DFT results

* GaAl₂TiO₆ (R3): SevenNet-l3i5 (machine-learned potential) formation energy per atom -2.61 eV/atom
* rhodium silicide(010) surface (P2₁/c), 9.2 Å thick film: DFT-PBEsol (remark: doubtful: it includes the strain energy of another functional's geometry) surface energy γ 2.14 J/m2
* Zn₅S₃Te₂ (C2): DFT-PBE me* 0.14 m_0
* InSc₃N₄ (Pmmm): PET-OMAD-S (machine-learned potential) cell volume per atom 11.5 Å³ per atom
* palladium(111) surface (Fm3̄m), 8.9 Å thick film: DFT-PBEsol electron work function 5.37 eV [observed: work function 5.55 eV ((111) face)]
* AgNa₄Cl₅(100) surface (Immm), 6.0 Å thick film: PBE+D3(BJ) valence band maximum below the vacuum level 4.98 eV
* In₂AuNi₂ (P3m1): DFT-r2SCAN N(E) within ~0.2 eV of EF 0.493 states/eV per atom
* Cd₃SrF₈ (Pm3̄m): DFT-PBEsol bulk modulus K 99 GPa
* YB12 (Fm-3m), (001) surface, 3.7 Å film: DFT (LDA) N(E) within ~0.2 eV of EF 0.378 states/eV per atom
* InAlGaLi₃O₆ (Cm): DFT-r2SCAN reciprocal of the direction-averaged inverse hole effective mass 1.224 m_0
* wurtzite aluminum nitride(101̄0) surface, 10.8 Å thick film: vdW-DF-cx (remark: doubtful: it includes the strain energy of another functional's geometry) surface energy γ 2.74 J/m2
* Re₂W₂S₇Se (Pm): PBE+D3(BJ) density 8.237 g/cm^3, average nearest-neighbour interatomic distance 2.401 Å, cell length a 5.497 Å, length of lattice vector b 3.144 Å, unit-cell parameter c 12.31 Å, lattice parameter β (conventional cell) 98.53 degrees
* AlB₂P₃ (Cmc2₁), substitutional Si impurity at the Al site, 1 of 12 replaced: DFT-r2SCAN calculated maximum bandgap in the neighbourhood of the Fermi energy 1.148 eV, calculated gap between the highest occupied and lowest unoccupied levels 0.000 eV
* GaBN2 (P3m1), Pb substituting for Ga (site 1 of 3), 1 in 12: DFT (LDA) (remark: doubtful: it includes the strain energy of another functional's geometry) substitutional energy 6.16 eV
* SnIrO4 (I41md), neutral Sn-on-Ir antisite, 24-atom cell: DFT-PBEsol N(E) within ~0.4 eV of EF 0.323 states/eV per atom
* CoFeCeP₂(100) surface (I4̄m2), 3.7 Å thick film: DFT-PBE (remark: doubtful) N(E) within ~0.2 eV of EF 1.146 states/eV per atom
* WTe2 (Pmn21), sheet, 3 layers: PBE+rVV10L electron work function 4.40 eV [observed: WTe2 (Pmn21): work function 4.9 eV ((001) face, laser ARPES)]
* CuPt-ordered Ga₂PAs(112̄0) surface (R3m), 3.9 Å thick film: DFT-PBEsol valence band maximum below the vacuum level 5.40 eV
* vacancy-ordered double perovskite Cs2SnCl6 (Fm-3m): DFT-PBE formation energy per atom -1.53 eV/atom
* wurtzite indium(III) nitride, substitutional O impurity at the N site, 1 of 18 replaced: DFT-PBE substitutional energy -2.62 eV
* H₄NBr phase IV(110) surface, 14.0 Å thick film: TPSS conduction band minimum below the vacuum level 1.54 eV
* Bi₃SbSe₃Te₃ (Pm): PBE+D3(BJ) reciprocal of the direction-averaged inverse hole effective mass 0.117 m_0
* Ga₂AlN₃(100) surface (Imm2), 7.9 Å thick film: DFT-PBEsol surface energy γ 2.12 J/m2
* Al₂NiRu (P4/mmm): optB88-vdW (remark: doubtful: it includes the strain energy of another functional's geometry) formation energy per atom -0.68 eV/atom
* Cu₇InO₄ (C2/m): DFT-r2SCAN cell length a 6.356 Å, length of lattice vector b 5.969 Å, unit-cell parameter c 9.086 Å
* Al₄GaScIn₂O₁₂ (P1): DFT-PBEsol (remark: doubtful: it relaxed to a cell whose proportions differ from the given one's by over 8%) mixing enthalpy with respect to Cm InGaAl₂O₆ and Cm InScAl₂O₆ 12.46 meV/atom
* MoWS₂Te₂ (Cm), sheet, 3 monolayers: HSE06@PBE calculated energy band gap 1.48 eV
* BGaAlSb₃(112̄0) surface (P3m1), 6.2 Å thick film: DFT-PBEsol N(E) within ~0.2 eV of EF 0.192 states/eV per atom
* 1T-titanium diselenide, substitutional As impurity at the Se site, dopant: As, 25%: MS2 N(E) within ~0.4 eV of EF 0.404 states/eV per atom
* boron arsenide (I4̄m2), neutral interstitial O, 32-atom supercell at -0.8% equibiaxial strain parallel to (001), B-rich growth conditions: PW91 (remark: doubtful: it includes the strain energy of another functional's geometry) ΔEf 0.14 eV
* Y₂MgS₄ (I4₁/amd), substitutional Pb impurity at the Y site, 1 of 8 replaced: PET-OMat-S+D3(BJ) (machine-learned potential) substitutional energy 5.04 eV
* rock-salt tin monotelluride (Fm3̄m), substitutional In impurity at the Sn site, 1 of 16 replaced: DFT-PBEsol cell length a 6.281 Å, mean distance between the dopant and its 6 nearest neighbours 3.164 Å, relative change in mean atomic volume 0.134 %